DFT results

Al2Sn2SeS3 (Fmm2) by r²SCAN => volume 24.5 Å³/atom
Sr2Sn3O8 (C2/m) by r²SCAN => volume 14.9 Å³/atom
HOF (P212121), at 2 GPa by MACE-MPA-0+D3(BJ) (machine-learned potential) (remark: doubtful: it relaxed to a cell whose proportions differ from the given one's by over 8%) => volume 9.4 Å³/atom
MnNiTe4 (P2/m) by r²SCAN+rVV10 => volume 24.5 Å³/atom
Mg2GeSiSb4 (I-4) by PET-OMat-S (machine-learned potential) => volume 31.8 Å³/atom
InB3N4 (P-43m), +2% biaxial strain in the (111) plane by GFN1-xTB (tight binding) => volume 8.4 Å³/atom
wurtzite cadmium(II) telluride (P63mc), at 2 GPa by Stillinger-Weber (force field) => volume 32.3 Å³/atom; vs lab value: CdTe (F-43m) at ambient pressure: volume = 34.01 Å³/atom (diffraction)
Sr2PbO4-type dicadmium stannate by r²SCAN+D3(BJ)-ATM => volume 12.6 Å³/atom; vs lab value: volume = 12.51 Å³/atom (diffraction)